Calculated properties

monoclinic CaClI in C2/m, +3% strain along [001], no Poisson relaxation by HSE06+D3 -> theoretical Eg (direct) 5.361 eV, E_strained − E_unstrained 2.952 meV per atom, stress along the uniaxial loading direction (positive for tension) 0.953 GPa
rhombohedral CdGa₄P₄Se in R3m by PET-OMAD-S (machine-learned potential) -> bulk elastic modulus 72 GPa
orthorhombic Zr₃PdPt₂Zn₃In₃ in Imm2 by PBEsol -> atomic volume 17.5 Å3/atom
orthorhombic Y₂InBiO₇ in Ama2 by LDA (remark: doubtful: it includes the strain energy of another functional's geometry) -> ΔEf -2.64 eV/atom
LaAg5 in F-43m by r2SCAN -> λ 0.222, electronic mean free path at T = 300 K 9.888 nm
hexagonal MoAs in P6̄m2 by PBEsol -> DOS near EF (about ±0.2 eV) 0.451 states/eV per atom, mean magnitude of the group velocity on the Fermi surface 5.519 10⁵ m/s, Voigt–Reuss–Hill shear modulus 116.1 GPa, polycrystalline Young's modulus (Hill) 292.4 GPa, elastic constant C11 293.8 GPa, elastic constant C12 115.8 GPa
AlAs, under uniaxial strain of -1.5% in the [110] direction by PBEsol -> atomic volume 22.7 Å3/atom [expt.: unstrained AlAs (F-43m): volume 22.67 Å³/atom (diffraction)]
monoclinic Ca₆S₅Se in C2/m by BEEF-vdW (remark: doubtful) -> average electron effective mass 0.45 m_e